Computed values

We ran DFT-PBEsol on In6NP5 in P3m1 and found that its lowest zone-centre optic mode frequency (negative when imaginary) is 32.52 1/cm.
We ran rev-vdW-DF2 on BiSBr in P3m1 and found that its mean atomic volume is 29.8 Å3/atom. Experiment gives BiSBr (Pnma) a volume of 26.00 Å³/atom (diffraction).
When Mg2CdZnSe4 in Cm is calculated with MACE-MPA-0 (machine-learned potential), the mean atomic volume is 27.1 Å3/atom.
We ran DFT-PBEsol on La2Ag2O5 in C2/m and found that its lowest zone-centre optic mode frequency (negative when imaginary) is 68.75 1/cm.
When InSb-I (+3% biaxial strain in the (001) plane) is calculated with DFT-PBEsol, the theoretical energy band gap is 0.00 eV. As measured, unstrained InSb (F-43m) has a band gap of 0.16 eV.
We ran DFT-r2SCAN on Al4P3As in I-42m and found that its formation energy is -0.72 eV per atom.
When Ti6In2C in P4/mmm is calculated with MACE-MPA-0 (machine-learned potential), the formation energy is -0.36 eV per atom.
When MoPt3 in P4/mmm is calculated with DFT-PBEsol, the Θ_D (elastic) is 342.4 K.
We ran DFT-HSE06 on Ga3AlN4 in P-43m (+0.8% uniaxial strain along [001]) and found that its theoretical energy band gap is 3.60 eV. When Ga3AlN4 (alloy, P63mc) is measured, the band gap is 3.95 eV (film, 106 nm, 300 K, spectroscopic ellipsometry).
When Mg5STe4 in I-4m2 is calculated with DFT-r2SCAN, the electron band mass is 0.27 m_e.
We ran r²SCAN0 on HfTiS4 in P-3m1 (+1.2% biaxial strain in the (0001) plane) and found that its theoretical minimum direct band gap is 2.086 eV.
When AgB in R-3m is calculated with DFT-PBEsol, the theoretical energy band gap is 0.00 eV.
We ran DFT-PBEsol on SnGe2 in P-3m1 (+1% biaxial strain in the (0001) plane) and found that its mean atomic volume is 27.1 Å3/atom.
When CuAg2C3N3Se2S in Cm is calculated with DFT-r2SCAN, the density is 3.406 g/cc, the average nearest-neighbor distance is 1.548 Å, the length of lattice vector a is 7.322 Å, the b-axis lattice constant is 12.76 Å, the lattice parameter c is 6.117 Å and the interaxial angle β in the conventional cell is 110.9 °.
When PbO2 in Pnma is calculated with DFT-PBEsol (remark: without LO-TO splitting), the highest optical phonon frequency at Γ is 534 1/cm. When PbO2 (P42/mnm) is measured, the highest zone-centre phonon is 653 cm⁻¹ (Raman).
We ran DFT-r2SCAN on MgZn4S4Se in R3m (+3% biaxial strain in the (0001) plane) and found that its perpendicular strain ε_⊥ along the (0001) normal is -1.852 %.
We ran DFT-PBEsol on Fe2Se3 in R-3c and found that its lowest zone-centre optic mode frequency (negative when imaginary) is 123.7 1/cm.
When Ga3BP4 in P-4m2 is calculated with TM, the mean atomic volume is 17.7 Å3/atom.
We ran PET-OMat-S (machine-learned potential) on Cs2PbSb2 in Ibam and found that its formation energy is -0.30 eV per atom.
We ran r²SCAN50 on MgHgZn2Se4 in P-4m2 (-1.5% biaxial strain in the (001) plane) (remark: doubtful: differences from other cells or methods may come from unequal k-meshes, smearings or other settings) and found that its theoretical energy band gap is 4.02 eV.
We ran HSE06+BSE on CaCN2 in P63/mmc and found that its exciton binding energy (lowest direct state) is 0.572 eV and its real part of the complex refractive index at 589 nm with excitonic effects is 1.936.
We ran DFT-r2SCAN on Y4Sb3As in Pm-3m and found that its bulk modulus K is 67 GPa.
When Ta2VSiC4 in P3m1 (on the lattice of Ta2NbSiC4) is calculated with DFT-PBEsol (remark: without LO-TO splitting), the highest optical phonon frequency at Γ is 638 1/cm.
When GaAl3BAs5 in R3m (-0.75% biaxial strain in the (0001) plane) is calculated with DFT-HSE06, the mean atomic volume is 20.8 Å3/atom.